Co2ZrV2 (I4/mmm); PBEsol (remark: without LO-TO splitting); maximum zone-center phonon frequency (no LO-TO splitting): 316 1/cm
β-SiC, +1.5% (001) biaxial strain; EDIP (force field) (remark: without LO-TO splitting); maximum zone-center phonon frequency (no LO-TO splitting): 1106 1/cm [experiment: unstrained SiC (3C (zinc blende), F-43m): highest zone-centre phonon 797.5 cm⁻¹ (292 K, FTIR reflectance)]